DFT results

Compound, Symmetry, Case, Functional, Remark, Result, lab value
Ca2RuO4, Cmce, under an applied pressure of 12 GPa, HSE06 hybrid DFT, -, largest spin moment on one atom 1.491 μB, "Ca2RuO4 (Pbca): ordered moment 1.3 μB (for Ru, by neutron diffraction, on a powder)"
CsScMnCl6, P312, -, DFT-LDA, -, largest spin moment on one atom 4.473 μB, -
Rb2CuBrCl2I, Amm2, -, M08-SO, not the ground state, largest spin moment on one atom 0.633 μB, -
Ca2OsBiO6, R-3, -, r2SCAN meta-GGA, -, largest spin moment on one atom 2.134 μB; median energy of the optical transitions 5.187 eV, -